Si<sub>4</sub>GeC<sub>3</sub> (P-43m, No. 215) by SCAN (remark: doubtful) -> density of states within about 0.4 eV of the Fermi level 0.098 states/eV per atom
γ''-FeN, (1 1 0) face, d<sub>slab</sub> = 5.9 Å by RPBE (remark: doubtful: it includes the strain energy of another functional's geometry) -> surface energy 1.21 J/m²
theta-TaN (P-6m2, No. 187), (11-20) face, d<sub>slab</sub> = 5.9 Å by DFT-r2SCAN -> work function 4.50 eV [experiment: TaN (phase not stated): work function = 4.3 eV (film, approximate, gate metal)]
Ge5STe4 (Cm), (010) surface, 4.1 Å film by DFT-HSE06 -> computed band gap 0.90 eV
MgO, (110) film, about 10 Å thick, with Zn for the outermost Mg by DFT-PBE -> electron affinity 4.44 eV
tetragonal InTe (I4/mcm), (101) surface, 8.3 Å film by DFT (LDA) -> computed smallest direct gap 0.813 eV [experiment: bulk InTe (tetragonal TlSe-type, I4/mcm): band gap = 0.4 eV (77 K, scanning tunnelling spectroscopy)]
PtSn<sub>2</sub>, (111) thin film, thickness of about 11 Å, with substitution of the outermost Sn by Ru by DFT-PBEsol -> net magnetic moment 0.19 μB per atom
HfZr<sub>2</sub>S<sub>6</sub> (C2/m, No. 12) by PBE+D3(BJ) -> formation energy -1.69 eV per atom
CaF2 (Pmc21), (010) surface, 12.5 Å film by DFT-PBEsol -> ionization potential 7.71 eV [experiment: CaF2 (Fm-3m): ionisation energy = 11.96 eV (printed as work function, Fermi energy plus half the gap)]
GeSiO<sub>4</sub> (Cc, No. 9), (0 1 0) face, d<sub>slab</sub> = 13.3 Å by DFT-PBE -> ionization potential 7.45 eV
InSbTe3 (R3m), sheet, 1 layer by optB88-vdW (remark: doubtful) -> ionization potential 5.03 eV
ZrTaC<sub>2</sub> (P4/mmm, No. 123), (1 1 0) face, d<sub>slab</sub> = 9.2 Å by DFT-r2SCAN (remark: doubtful: it includes the strain energy of another functional's geometry) -> surface energy 1.50 J/m²